Calculated properties

r2SCAN predicts that In substituting for Al in BiRu2AlO6 (R3) (1 in 4) (remark: doubtful) has an energy of substitution of 3.38 eV.
HSE12s gives a (001) slab of BaSr$_{2}$Pd (Cmcm, #63) (20.7 Å film) a theoretical band gap E$_{g}$ of 0.00 eV.
PBEsol gives the neutral Eu vacancy in EuAgP (P6$_{3}$/mmc, #194) (24-atom cell) a DOS spin polarization near E$_{F}$ of 97.86 %, a net magnetic moment of the simulation cell (spin only) of 47.19 μ_B and a largest local spin magnetic moment μ$_{spin}$ of 6.724 μ_B.
LAK gives Cd$_{6}$SSe$_{5}$ (Cmmm, #65) (remark: doubtful: the average over energy may be far from the value at the Fermi level itself, and can even change the other way) an electronic DOS in a window of about ±0.4 eV centered on the Fermi energy of 0.110 states/eV per atom.
HSE06 predicts that a (100) slab of orthorhombic gersdorffite (nickel arsenic sulfide) (5.6 Å film) (remark: doubtful: it includes the strain energy of another functional's geometry) has a surface energy γ of 0.37 J m⁻².
PET-OMat-S (machine-learned potential) predicts that MgY2Ni (P4/mmm) has a heat of formation of -0.25 eV atom⁻¹.
PBEsol predicts that GaBN2 (P-4m2) (remark: doubtful: the cell and its end members may not have kept one structure) has an energy relative to the composition-weighted average of GaN and BN in their F-43m forms of 330.5 meV/atom.
HSE06 gives a (101) slab of ordered NbW$_{0.2}$Mo$_{0.8}$ (P4/mmm, #123) (9.4 Å film) an electronic DOS in a window of about ±0.2 eV centered on the Fermi energy of 0.680 states/eV per atom.
r2SCAN+SOC gives a substitutional W impurity at the Ta site (site 2 of 2) in ordered Ta$_{0.25}$Nb$_{0.75}$P (Cm, #8) (1 in 4) (remark: doubtful: it includes the strain energy of another functional's geometry) an energy of substitution of 1.22 eV.
HSE06 gives a substitutional Cd impurity at the Cu site in copper indium telluride (Pmn2$_{1}$, #31) (1 in 8) a theoretical widest DOS gap near the Fermi level E$_{F}$ of 0.317 eV and a theoretical occupied-unoccupied gap of 0.000 eV. In the lab, undoped CuInTe2 (I-42d) shows a band gap of 1.06 eV.
HSE06 gives a substitutional Hf impurity at the vanadium site (site 1 of 2) in VTaNbC$_{3}$ (P3m1, #156) (16.7% Hf) an electronic DOS in a window of about ±0.4 eV centered on the Fermi energy of 0.316 states/eV per atom.
r2SCAN+D3(BJ) predicts that a (100) slab of AcZnPO (P4/nmm, #129) (6.1 Å film) has an ionization potential of 3.82 eV.